Simulation summary

Crystal & Space group & Case & Theory & Remark & Result & experimental value \\
\hline
orthorhombic Si₂Ge₃C & Imm2 & - & DFT-PBEsol & without LO-TO splitting & highest-frequency Γ mode without LO–TO splitting 644 cm⁻¹ & - \\
orthorhombic Si₅C & Imm2 & at 3 GPa & HSE12s & - & average volume per atom 15.8 Å^3/atom & - \\
monoclinic Zn₂MgCaBa₂Se₆ & C2/m & - & MVS & - & conduction-band effective mass 0.43 m_e & - \\
rhombohedral Al₂GaB₂P₅ & R3m & fixed GaAl₂B₂As₅ cell & CAM-B3LYP & - & calculated lowest direct band-gap energy E_dir 4.283 eV & - \\
monoclinic InCdCuS₃ & Cm & - & DFT-r2SCAN & - & average volume per atom 22.5 Å^3/atom & - \\
monoclinic Nb₂Sc₂O₇ & C2/m & - & PET-OMat-S (machine-learned potential) & - & average volume per atom 14.2 Å^3/atom & - \\
monoclinic Se₂S & C2 & - & r²SCAN+D3(BJ) & doubtful: two programs disagree under rev-vdW-DF2 & a-axis length 7.330 Å; length of lattice vector b 4.470 Å & - \\
tetragonal CaSrSi & P4₂/mmc & - & PET-OMat-S (machine-learned potential) & - & c44 12.84 GPa; Poisson's ratio ν_H in the Hill approximation 0.250; speed of sound (longitudinal, polycrystalline) 4.768 km s⁻¹; aggregate shear-wave velocity V_S 2.753 km s⁻¹; Debye temperature Θ_D from the average sound velocity 281.2 K & - \\
tetragonal ordered CdSn₀.₅Ge₀.₅P₂ & I4̄ & - & DFT-PBEsol & - & formation enthalpy -0.09 eV atom⁻¹ & - \\
tetragonal AlAuPd₂ & P4/mmm & - & SG4 & - & bulk elastic modulus 180 GPa & - \\
Pb2CaBiBr2Cl & P4/mmm & - & DFT-HSE06 & - & c33 65.32 GPa; c44 9.16 GPa; Poisson's ratio ν_H in the Hill approximation 0.316; speed of sound (longitudinal, polycrystalline) 2.903 km s⁻¹; aggregate shear-wave velocity V_S 1.505 km s⁻¹; Debye temperature Θ_D from the average sound velocity 152.9 K & - \\
monoclinic In₄BAs₃Sb₂ & Cm & - & DFT-HSE06 & - & calculated energy band gap 0.00 eV & - \\
LiNi4Sb & F-43m & - & DFT-PBEsol & - & mean density of states in a window of roughly ±0.2 eV centred on E_F 0.892 states/eV per atom; Hill-averaged shear modulus G_H 47.81 GPa; modulus of elasticity (Hill average) 129.4 GPa; c11 191.8 GPa; c12 124.2 GPa; c44 60.28 GPa & - \\
tetragonal Sb₃O₄Br & P4/mmm & - & DFT-PBEsol & doubtful: two programs disagree under PBEsol & lowest optical-branch frequency at the BZ center (negative for an imaginary mode) 53.41 cm⁻¹ & - \\
Hf3N4 & C2/m & -2.25% biaxial strain in the (001) plane & DFT-r2SCAN & - & calculated lowest direct band-gap energy E_dir 1.228 eV & unstrained Hf3N4 (I-43d): band gap 2.05 eV (soft X-ray absorption and emission spectroscopy) \\
orthorhombic B₃P₂N & Cmcm & - & DFT (LDA) & doubtful: the cell and its end members may not have kept one structure & ΔE_mix vs. P63/mmc BN and P63/mmc BP 131.1 meV atom⁻¹ & - \\
CaAlAg4 & F-43m & - & MACE-MPA-0 (machine-learned potential) & - & formation enthalpy -0.13 eV atom⁻¹ & - \\
tetragonal AlCd₂KS₄ & I4̄2m & - & DFT-PBEsol & - & bulk elastic modulus 40 GPa & - \\
3R graphite (carbon) & - & under uniaxial strain of -2% in the [112̄0] direction & r²SCAN+rVV10 & - & average volume per atom 8.6 Å^3/atom & unstrained C (R-3m): volume 8.74 Å³/atom (diffraction) \\
hexagonal Sc₂CSe & P6₃/mmc & - & mBEEF & - & average volume per atom 16.5 Å^3/atom & - \\
monoclinic Zn₃SnTeSe₃ & Pm & - & DFT-HSE06 & - & lowest optical-branch frequency at the BZ center (negative for an imaginary mode) 45.29 cm⁻¹ & - \\
monoclinic In₂NiAgAu₂ & C2 & (010) biaxial strain, ε = +2% & r²SCAN+SOC & - & mean density of states in a window of roughly ±0.2 eV centred on E_F 0.412 states/eV per atom & - \\
cubic Ti₃Ge & Pm3̄m & - & PET-OMAD-S (machine-learned potential) & - & c44 59.21 GPa; Poisson's ratio ν_H in the Hill approximation 0.381 & - \\
Hg4As5P3 & P1 & - & AM05 & doubtful & orientationally averaged effective hole mass (harmonic average) 0.488 m_e & - \\